* Pb2SnS2Se (P3m1), (11-20) surface, 8.5 Å film: LDA EA 3.75 eV
* (110)-oriented tetragonal ordered Hf0.5Ti0.5O2 surface (I4_1md, no. 109), 4.7 Å film: HSEsol EA 3.51 eV
* RbSn3 (P63/mmc), (0001) surface, 10.7 Å film: PBEsol EA 3.34 eV
* rhombohedral tin bismuth niobium oxide Sn2BiNbO6 (R3, no. 146), sheet, 2 layers: LDA (remark: doubtful) EA 3.30 eV
* 4H-tin disulfide, sheet, 2 layers: LDA EA 5.62 eV [lab value: SnS2 (P-3m1): electron affinity = 4.2 eV]
* (110)-oriented rock-salt barium sulfide surface, 11.4 Å film: r²SCAN EA 1.87 eV [lab value: BaS (cubic, Fm-3m): electron affinity = 0.84 eV (800 K)]
* (110)-oriented orthorhombic LiSi2N3 surface (Cmc2_1, no. 36), 13.8 Å film: PBE EA 1.84 eV
* wurtzite AlP (P63mc), (11-20) surface, 5.8 Å film: PBEsol EA 4.56 eV
* (001)-oriented rock-salt lead selenide surface (Fm-3m, no. 225), 18.3 Å film: PW91 EA 3.73 eV [lab value: PbSe (Fm-3m): electron affinity = 4.2 eV]
* (11-20)-oriented trigonal tin silicide SnSi2 surface (P3m1, no. 156), 8.3 Å film, hydrogen-capped: HSE06 EA 3.24 eV
* (0001)-oriented alpha-quartz germanium dioxide surface, 7.5 Å film: PBEsol+D3 EA 5.56 eV
* ordered Bi2Te1.5Se1.5, neutral Te on the Se site (Te_Se) (3-fold site) in a sheet, 20-atom cell: RPBE+D3 (remark: doubtful) EA 4.61 eV
* 1T-germanium diiodide, sheet, 4 layers: rSCAN EA 3.76 eV
* (101)-oriented tetragonal calcium cadmium fluoride CaCdF4 surface (P4/mmm, no. 123), 9.5 Å film: revPBE+D3(BJ) EA 3.65 eV
* (001)-oriented anticotunnite sodium sulfide surface, 4.2 Å film: HSE06@PBE EA 1.31 eV
* ScBiSSeTe, neutral Se-on-S antisite (next to 2 Bi and 4 Sc) in a sheet, 20-atom cell: PBEsol (remark: doubtful) EA 4.93 eV
* (100)-oriented orthorhombic Cs3BrI2 surface (Cmmm, no. 65), 12.6 Å film: PBEsol EA 1.45 eV
* (0001)-oriented beta-silicon nitride surface (P6_3/m, no. 176), 5.8 Å film: PBE+D3(BJ) EA 3.83 eV [lab value: Si3N4 (amorphous): electron affinity = 2 eV]
* rhombohedral bismuth selenide (R-3m, no. 166), sheet, 1 layer: PBE+D3(BJ) EA 4.98 eV
* (11-20)-oriented rhombohedral ordered LiTa0.5Nb0.5O3 surface (R-3, no. 148), 10.3 Å film: HSE06@PBE EA 3.13 eV
* ZrTe (P-6m2), (11-20) surface, 7.6 Å film: PBEsol EA 3.83 eV
* (001)-oriented β-stannous fluoride surface (P2_12_12_1, no. 19), 16.3 Å film: HSEsol EA 2.07 eV
* 1T-platinum disulfide, sheet, 3 layers: rev-vdW-DF2 EA 5.09 eV
* ScBiSb2Te6 (Cm), sheet, 2 layers: LDA (remark: doubtful) EA 5.29 eV
* (110)-oriented zinc-blende ZnSe surface, 12.0 Å film: PBE0@PBE EA 3.28 eV [lab value: electron affinity = 4.12 eV ((110) face, photoemission ionisation energy minus band gap)]
* (100)-oriented tetragonal titanium tin oxide TiSnO4 surface (I-4m2, no. 119), 3.8 Å film: HSE03 EA 4.31 eV
* monoclinic ordered InTe0.5Se0.25S0.25 (Pm, no. 6), sheet, 2 layers: PBE0+D4 EA 3.85 eV
* monoclinic ordered Sn0.5Ge0.5S (P2_1/m, no. 11), sheet, 1 layer: rev-vdW-DF2 EA 4.00 eV
* (11-20)-oriented rhombohedral B2NP surface (R3m, no. 160), 8.7 Å film: HSE06@PBE EA 4.11 eV
* monoclinic InTaS2Se2 (Pm, no. 6), sheet, 3 layers: vdW-DF-cx (remark: doubtful: the smearing may have much effect on the result) EA 5.73 eV
* SnGeSi (P3m1), (11-20) surface, 8.3 Å film, hydrogen-capped: PBE EA 3.37 eV
* (010)-oriented orthorhombic gallium aluminum arsenide GaAl2As3 surface (Imm2, no. 44), 18.1 Å film: HSE06@PBE EA 3.99 eV